DFT results

r²SCAN+SOC predicts that NbTaInC (P-3m1, #164) (in the NbVInC lattice) has a density of states within about 0.2 eV of the Fermi energy of 0.385 states/eV per atom.
GFN1-xTB (tight binding) gives Bi8Te3 (R-3m) a Voigt–Reuss–Hill shear modulus of 29.85 GPa, an aggregate Young's modulus Y (VRH) of 78.28 GPa, an elastic stiffness c11 of 113.8 GPa, an elastic stiffness c12 of 36.34 GPa, an elastic stiffness c13 of 59.84 GPa and an elastic stiffness c33 of 82.91 GPa.
BEEF-vdW gives Sc₄Pt₂PdNi (R-3m, #166) a theoretical band gap of 0.00 eV.
r2SCAN gives Sr₄TiCoO₈ (Cmmm, #65) a cell volume per atom of 13.1 Å^3/atom.
PET-OMat-S (machine-learned potential) predicts that MgZn₃Se₄ (P3m1, #156) has a softest optical mode frequency at q = 0 (negative if unstable) of 40.53 cm⁻¹.
SCAN+rVV10 gives Ir₄HgGa₃ (P4/mmm, #123) a density of states within about 0.2 eV of the Fermi energy of 0.379 states/eV per atom.
r2SCAN predicts that CuAg₅Sn₂ (Pm, #6) (uniaxial strain ∥ [001]: -1.5%, transverse dimensions constant) has an average nearest-neighbor distance ⟨d_NN⟩ of 2.869 angstrom, a distance from silver to the closest atom in its first coordination shell of 2.831 angstrom and a distance from silver to the furthest atom in its first coordination sphere of 3.035 angstrom.
r2SCAN predicts that Mo₃CrAl₂C₂ (P3m1, #156) (+6.75% [1-100]/[11-20] shear strain) (remark: doubtful: two programs disagree under PBEsol) has a power reflection coefficient at 589 nm of 43.37 % and a k (589 nm) of 2.280.
ADP (force field) predicts that α-Cr has a cell volume per atom of 11.9 Å^3/atom. As measured, it has a volume of 11.99 Å³/atom (diffraction).
PBEsol predicts that Cu₂FeAlO₄ (P-3m1, #164) ((10-10) plane strained biaxially by +3%, remaining dimensions unchanged) has a density of states within about 0.2 eV of the Fermi energy of 0.422 states/eV per atom, a spin polarization near E_F of -98.71 %, a highest spin magnetic moment among all atomic sites of 1.014 μB and an average in-plane stress (tensile positive) of 13.61 GPa.
SevenNet-0 (machine-learned potential) gives NbVPt₁₄ (Imm2, #44) a softest optical mode frequency at q = 0 (negative if unstable) of 32.24 cm⁻¹.
HSE06 gives delta-AuSn (P6₃/mmc, #194) (uniaxial strain ∥ [0001]: +1.5%, transverse dimensions constant) a theoretical band gap of 0.00 eV. Experiment gives unstrained AuSn (B8_1, P63/mmc) a band gap of 0 eV (a metal, no gap).